{"compound": "CoNi2Si6", "space_group": "P-3m1", "system": "Cu substituting for Co, 1 in 4", "method": "PET-OMat-S (machine-learned potential)", "substitutional energy [eV]": 2.03}
{"compound": "MgLu2S4", "space_group": "I4_1/amd", "system": "cadmium incorporated on the magnesium sublattice, 1 in 4", "method": "SCAN", "remark": "doubtful: it includes the strain energy of another functional's geometry", "substitutional energy [eV]": 1.80}
{"compound": "ZrTi4N5", "space_group": "I4/m", "system": "(001) surface plane, 6.5 Å film", "method": "PBE", "average DOS within approximately ±0.2 eV of the Fermi level [states/eV per atom]": 0.463}
{"compound": "Ge3Si", "space_group": "R3m", "method": "PBEsol", "a [angstrom]": 3.975, "c-axis lattice parameter [angstrom]": 19.46}
{"compound": "rutile VO2", "space_group": "P4_2/mnm", "method": "PBE", "a [angstrom]": 4.585, "c-axis lattice parameter [angstrom]": 2.840, "experiment": "a = 4.556, c = 2.86 Å (cell with a = b)"}
{"compound": "NaLiSrGeS4", "space_group": "I-4", "method": "PBEsol", "calculated energy band gap [eV]": 2.36}
{"compound": "HfSi", "space_group": "P6_3/mmc", "system": "(10-10) surface plane, 9.6 Å film", "method": "PW91", "calculated energy band gap [eV]": 0.00}
{"compound": "Ga2NAs", "space_group": "R3m", "system": "(11-20) surface plane, 5.4 Å film", "method": "r2SCAN", "ionisation energy [eV]": 5.15}
{"compound": "CuP2", "space_group": "P2_1/c", "method": "optB88-vdW", "calculated largest energy gap near the Fermi level [eV]": 0.862, "calculated highest occupied to lowest unoccupied eigenvalue gap [eV]": 0.862, "experiment": "band gap 1.55 eV (optical absorption edge at room temperature)"}
{"compound": "PdNi", "space_group": "P-3m1", "system": "(10-10) surface plane, 9.2 Å film", "method": "MACE-MPA-0 (machine-learned potential)", "E_surf [J m-2]": 1.45}
{"compound": "Heusler MnNi2Sb", "space_group": "Fm-3m", "method": "PBEsol", "average DOS within approximately ±0.2 eV of the Fermi level [states/eV per atom]": 0.551, "mean carrier speed at the Fermi energy [10⁵ m/s]": 4.528, "spin polarization near the Fermi level [%]": -10.12, "max. atomic spin moment ms [μ_B]": 3.478}
{"compound": "In2GaAs2Sb", "space_group": "Imm2", "system": "(010) surface plane, 13.1 Å film", "method": "PBEsol+D3(BJ)", "remark": "doubtful: it includes the strain energy of another functional's geometry", "E_surf [J m-2]": 0.80}